DFT results

We ran r²SCAN+D3(BJ) on monoclinic C<sub>2</sub>H<sub>4</sub>P<sub>4</sub> (space group Cc, no. 9) and found that its volume is 16 Å³ per atom. When tetragonal Tb<sub>2</sub>O<sub>2</sub>S (space group I4/mmm, no. 139) is calculated with SevenNet-l3i5 (machine-learned potential), the volume is 17 Å³ per atom. In experiments on La2Si2O7 (P-1), the volume is 13.17 Å³/atom (diffraction). When monoclinic La<sub>2</sub>Si<sub>2</sub>O<sub>7</sub> (space group C2/m, no. 12) is calculated with CHGNet 0.3.0 (machine-learned potential), the volume is 15 Å³ per atom. We ran CHGNet 0.3.0 (machine-learned potential) on monoclinic Fe-Co-Cu compound FeCo<sub>4</sub>Cu<sub>8</sub> (space group C2/m, no. 12) (at 8 GPa) and found that its volume is 11 Å³ per atom. We ran DFT (PBEsol) on monoclinic In<sub>5</sub>BP<sub>6</sub> (space group C2/m, no. 12) and found that its volume is 19 Å³ per atom. When cubic RuPdP (ruthenium palladium phosphide) (space group F-43m, no. 216) is calculated with r²SCAN+rVV10, the volume is 14 Å³ per atom. When hexagonal B<sub>2</sub>Cl<sub>3</sub>I<sub>3</sub> (space group P-6, no. 174) (at 1 GPa) is calculated with HSE06+D3, the volume is 33 Å³ per atom. As measured, unstrained Sr3GeO (Pnma) has a volume of 25.73 Å³/atom (diffraction). We ran r2SCAN meta-GGA on orthorhombic Sr<sub>3</sub>GeO (space group Pnma, no. 62) (-2.4% uniaxial strain along [010]) and found that its volume is 26 Å³ per atom.